With r2SCAN, we obtain for a Cu substitutional on Nb in A15 IrNb3 (1 in 24) a lattice parameter along the a axis of 5.131 Å, a mean distance between the dopant and its 14 nearest neighbours of 2.961 Å and a per-atom volume change ΔV/V_0 of -1.102 %.

With r2SCAN, we obtain for a Si substitutional on Ga in Al3GaBAs5 (space group No. 160) (1 in 4) a lattice parameter along the a axis of 3.906 Å, a length of lattice vector c of 47.66 Å, a mean distance between the dopant and its 4 nearest neighbours of 2.374 Å and a per-atom volume change ΔV/V_0 of -0.480 %.

Calculations on Cd3PbSe2Te2 (space group No. 8) with r2SCAN yield a lattice parameter along the a axis of 16.31 Å, a cell length b of 4.480 Å and a length of lattice vector c of 7.679 Å.

Calculations on a Fe substitutional on vanadium in V2CsS2O (space group No. 123) (1 in 8) with r2SCAN yield a lattice parameter along the a axis of 3.966 Å, a length of lattice vector c of 7.591 Å, a mean distance between the dopant and its 2 nearest neighbours of 2.011 Å and a per-atom volume change ΔV/V_0 of 0.086 %.

With r2SCAN, we obtain for V3Ga2 (space group P4/mbm) a lattice parameter along the a axis of 6.545 Å, a length of lattice vector c of 3.262 Å, a theoretical density of 6.947 g/cm3, a ⟨d_NN⟩ of 2.456 Å and a separation of the closest pair of atoms of 2.412 Å.

Calculations on a Sn substitutional on Sb in Pt5Mg2Sb (space group No. 55) (1 in 4) with r2SCAN yield a lattice parameter along the a axis of 5.649 Å, a cell length b of 11.11 Å, a length of lattice vector c of 4.054 Å, a mean distance between the dopant and its 12 nearest neighbours of 2.855 Å and a per-atom volume change ΔV/V_0 of -0.230 %.

With r2SCAN, we obtain for Al5NiTi (space group No. 123) a lattice parameter along the a axis of 4.052 Å, a length of lattice vector c of 6.484 Å, a theoretical density of 3.766 g/cm3, a ⟨d_NN⟩ of 2.526 Å and an average distance d_avg from Ni to the 8 nearest atoms of 2.421 Å.

With r2SCAN, we obtain for V5Te4 (space group No. 87) (remark: doubtful) a lattice parameter along the a axis of 10.24 Å, a length of lattice vector c of 3.955 Å, a theoretical density of 6.123 g/cm3, a ⟨d_NN⟩ of 2.805 Å and an average distance d_avg from V to the 9 nearest atoms of 2.854 Å.

With r²SCAN+D3(BJ), we obtain for a B substitutional on O in CdI2-type NiO2 (1 in 18) a lattice parameter along the a axis of 2.805 Å, a length of lattice vector c of 4.409 Å, a mean distance between the dopant and its 3 nearest neighbours of 1.388 Å and a per-atom volume change ΔV/V_0 of 3.062 %.

With r2SCAN, we obtain for VNbSb4 (space group No. 8) a lattice parameter along the a axis of 10.16 Å, a cell length b of 3.645 Å and a length of lattice vector c of 8.240 Å.

With r²SCAN+D3(BJ), we obtain for a Ta substitutional on Nb (site 1 of 2) in MoWNb2S8 (space group No. 6) (1 in 4) a lattice parameter along the a axis of 5.651 Å, a cell length b of 3.258 Å, a length of lattice vector c of 12.19 Å, a mean distance between the dopant and its 6 nearest neighbours of 2.447 Å and a per-atom volume change ΔV/V_0 of 0.082 %.

With HSE06, we obtain for a Nb substitutional on Ta in Ta2BaAs2O11 (space group No. 166) (25% Nb) a lattice parameter along the a axis of 5.451 Å, a length of lattice vector c of 29.14 Å, a mean distance between the dopant and its 6 nearest neighbours of 1.964 Å and a per-atom volume change ΔV/V_0 of -0.096 %.

With r2SCAN, we obtain for AgLaO (space group No. 129) a lattice parameter along the a axis of 4.041 Å and a length of lattice vector c of 7.856 Å.

Calculations on TaNbV2O6 (space group R3) with r2SCAN yield a lattice parameter along the a axis of 5.135 Å and a length of lattice vector c of 14.57 Å.

With r2SCAN, we obtain for KBaVF6 (space group P3m1) a lattice parameter along the a axis of 5.716 Å and a length of lattice vector c of 4.538 Å.

With r2SCAN, we obtain for a Zr substitutional on Zn in stannite-type ZnCu2SiTe4 (1 in 5) a lattice parameter along the a axis of 6.033 Å, a length of lattice vector c of 11.87 Å, a mean distance between the dopant and its 4 nearest neighbours of 2.776 Å and a per-atom volume change ΔV/V_0 of 1.642 %.

Calculations on skutterudite IrP3 (space group Im-3) with r2SCAN yield a lattice parameter along the a axis of 8.043 Å. Experiment gives it a = 8.015 Å.

With HSE06, we obtain for a Te substitutional on S in Al2SSe2 (space group No. 109) (1 in 6) a lattice parameter along the a axis of 7.035 Å, a length of lattice vector c of 11.20 Å, a mean distance between the dopant and its 2 nearest neighbours of 2.541 Å and a per-atom volume change ΔV/V_0 of 0.834 %.

Calculations on In2IrBa (space group No. 160) with r2SCAN yield a lattice parameter along the a axis of 4.678 Å, a length of lattice vector c of 18.07 Å, a theoretical density of 8.135 g/cm3, a ⟨d_NN⟩ of 2.900 Å and a separation of the closest pair of atoms of 2.727 Å.

With PBEsol, we obtain for a Mn substitutional on Ge (site 5 of 7) in Ge7C (space group No. 44) (1 in 28) a lattice parameter along the a axis of 3.758 Å, a cell length b of 24.80 Å, a length of lattice vector c of 6.682 Å, a mean distance between the dopant and the closest atom of 1.975 Å and a per-atom volume change ΔV/V_0 of -1.258 %.

With r2SCAN, we obtain for Sn substituting for Nb (site 5 of 5) in TaNb5Co7 (space group R3m) (20% Sn) (remark: doubtful: the cells may be in different spin or electronic states, so their differences needn't come from the stated change) a lattice parameter along the a axis of 4.844 Å, a length of lattice vector c of 27.06 Å, a mean distance between the dopant and its 8 nearest neighbours of 2.741 Å and a per-atom volume change ΔV/V_0 of 4.729 %.

With r2SCAN, we obtain for an Al substitutional on Sn in Sn4Rh4Ba3 (space group No. 121) (1 in 12) a lattice parameter along the a axis of 8.238 Å, a length of lattice vector c of 8.237 Å, a mean distance between the dopant and its 4 nearest neighbours of 2.571 Å and a per-atom volume change ΔV/V_0 of -0.845 %.

With r2SCAN, we obtain for InAu2AgSb2 (space group No. 115) a lattice parameter along the a axis of 4.650 Å and a length of lattice vector c of 6.615 Å.

Calculations on Ga5Al2N5P2 (space group P1) with r2SCAN yield a lattice parameter along the a axis of 3.355 Å, a cell length b of 4.712 Å and a length of lattice vector c of 12.16 Å.

With r2SCAN, we obtain for Ni2PdPtSi2 (space group No. 99) a lattice parameter along the a axis of 3.544 Å and a length of lattice vector c of 6.015 Å.

Calculations on CaGeO3 (space group No. 15) with HSE06 yield a lattice parameter along the a axis of 10.36 Å, a cell length b of 9.736 Å, a length of lattice vector c of 5.479 Å, a theoretical density of 3.948 g/cm3, a ⟨d_NN⟩ of 1.844 Å and an angle between the a and c axes of the conventional cell of 101.9 °. When CaGeO3 (perovskite, Pnma) is measured, the density is 5.17 g/cm³.

With r2SCAN, we obtain for a Ge substitutional on Si in La2CaSi2 (space group No. 127) (1 in 12) a lattice parameter along the a axis of 7.822 Å, a length of lattice vector c of 4.536 Å, a mean distance between the dopant and the closest atom of 2.479 Å and a per-atom volume change ΔV/V_0 of 0.187 %.

Calculations on NiPt5As (space group No. 47) with PBEsol yield a lattice parameter along the a axis of 3.857 Å, a cell length b of 3.859 Å and a length of lattice vector c of 7.142 Å.

With PBEsol, we obtain for Co8TaTi3 (space group No. 115) a lattice parameter along the a axis of 4.650 Å and a length of lattice vector c of 6.575 Å.

With PBEsol, we obtain for ScFe5 (space group P6/mmm) a lattice parameter along the a axis of 4.744 Å, a length of lattice vector c of 3.894 Å, a theoretical density of 7.095 g/cm3, a ⟨d_NN⟩ of 2.436 Å and an average distance d_avg from Sc to the 18 nearest atoms of 2.959 Å.

With PBEsol, we obtain for a vanadium substitutional on Cr in Ir3Cr (space group No. 221) (1 in 8) a lattice parameter along the a axis of 3.779 Å, a mean distance between the dopant and its 12 nearest neighbours of 2.676 Å and a per-atom volume change ΔV/V_0 of 0.194 %.

Calculations on PdV (space group No. 129) with r2SCAN yield a lattice parameter along the a axis of 3.053 Å, a length of lattice vector c of 6.068 Å, a theoretical density of 9.241 g/cm3, a ⟨d_NN⟩ of 2.565 Å and a separation of the closest pair of atoms of 2.565 Å.